aluminium arsenite in R-3 was studied in PBE0, where its computed E<sub>gap</sub> equals 6.29 eV. Ti<sub>6</sub>Sn<sub>2</sub>O (titanium tin oxide) in I4/mmm was studied in r2SCAN, where its computed E<sub>gap</sub> equals 0.00 eV. Ag<sub>2</sub>CdSiSe<sub>3</sub>S in Pmn2<sub>1</sub> was studied in HSE06, where its computed E<sub>gap</sub> equals 1.76 eV. In experiments on MgTe (F-43m), the band gap is 3.5 eV (quoted in the Experimental column of Table 1). zinc-blende magnesium telluride was studied in HSE06, where its computed E<sub>gap</sub> equals 3.27 eV. sodium aluminum tetrafluoride in Cmcm was studied in HSE06, where its computed E<sub>gap</sub> equals 9.19 eV. Within HSE06, xenotime terbium(III) phosphate (remark: 4f levels left out) is found to have a computed E<sub>gap</sub> of 7.88 eV. AgPS in Pnma was studied in rev-vdW-DF2, where its computed E<sub>gap</sub> equals 0.10 eV. Within r²SCAN0, lutetium hafnate in C2/m is found to have a computed E<sub>gap</sub> of 6.78 eV. Pb(BF<sub>4</sub>)Cl in Pmn2<sub>1</sub> was studied in DD-r²SCANH with spin-orbit coupling, where its computed E<sub>gap</sub> equals 6.45 eV. Cu<sub>2</sub>InAlS<sub>4</sub> (copper indium aluminum sulfide) in I-4 was studied in HSE06, where its computed E<sub>gap</sub> equals 2.11 eV. K5AgO2S in P4/mmm was studied in HSE06, where its computed E<sub>gap</sub> equals 2.93 eV. Within r2SCAN, LaCu<sub>3</sub> intermetallic in Pnma is found to have a computed E<sub>gap</sub> of 0.00 eV. When MgGeO3 (Pbca) is measured, the optical gap is 5.68 eV (polycrystal, 295 K, diffuse reflectance). ilmenite-type magnesium metagermanate was studied in HSE06, where its computed E<sub>gap</sub> equals 6.00 eV. Sb<sub>2</sub>Se in P-3m1 was studied in r²SCAN+rVV10, where its computed E<sub>gap</sub> equals 0.00 eV. As measured, SrZnO2 (Pnma) has a band gap of 3.95 eV (nanostructure, optical absorption edge). Within HSE06, strontium zincate in Pnma is found to have a computed E<sub>gap</sub> of 3.85 eV. Lu(SeO<sub>3</sub>)Cl in Pnma was studied in DD-RSH-CAM with spin-orbit coupling, where its computed E<sub>gap</sub> equals 7.81 eV. hafnium carbodiimide in Pbcn was studied in DD-RSH-CAM with spin-orbit coupling, where its computed E<sub>gap</sub> equals 5.26 eV. Within HSE06, Ag2MnSiSe4 in Pc is found to have a computed E<sub>gap</sub> of 2.24 eV. PrThCo<sub>4</sub> intermetallic in Pmmm was studied in r2SCAN (remark: 4f levels left out), where its computed E<sub>gap</sub> equals 0.00 eV. silicon(IV) sulfide in P4<sub>2</sub>/mnm was studied in HSE06, where its computed E<sub>gap</sub> equals 0.84 eV. Rb<sub>2</sub>HfS<sub>3</sub> (rubidium hafnium sulfide) in Pnma was studied in r²SCAN+rVV10, where its computed E<sub>gap</sub> equals 2.30 eV. MgCdSeS in Pna21 was studied in r2SCAN, where its computed E<sub>gap</sub> equals 2.45 eV. Within r2SCAN, Ti2Ge3 in Cmce is found to have a computed E<sub>gap</sub> of 0.00 eV. When LiInTe2 (I-42d) is measured, the band gap is 1.5 eV (tetragonal, direct). Within HSE06, chalcopyrite lithium indium ditelluride is found to have a computed E<sub>gap</sub> of 2.29 eV. Within HSE06, anti-Ruddlesden–Popper Ca<sub>4</sub>Bi<sub>2</sub>O is found to have a computed E<sub>gap</sub> of 1.42 eV. Gd<sub>3</sub>InO<sub>6</sub> (gadolinium indium oxide) in R-3 was studied in HSE06, where its computed E<sub>gap</sub> equals 4.97 eV. Within HSE06, Ge2Te3 in C2/m is found to have a computed E<sub>gap</sub> of 1.50 eV. Within vdW-DF3-opt2, PbPtSe (lead platinum selenide) in Pca2<sub>1</sub> is found to have a computed E<sub>gap</sub> of 0.00 eV. Within HSE06+D3, chalcopyrite BeGeP<sub>2</sub> is found to have a computed E<sub>gap</sub> of 1.51 eV. CaGaO(BO<sub>3</sub>) in Ccc2 was studied in HSE06, where its computed E<sub>gap</sub> equals 5.86 eV. Within HSE06, lithium metaplumbate in C2/c is found to have a computed E<sub>gap</sub> of 3.15 eV. Within r²SCANh, RaSr<sub>3</sub>Zr<sub>4</sub>O<sub>12</sub> (radium strontium zirconium oxide) in P4/mmm is found to have a computed E<sub>gap</sub> of 4.64 eV.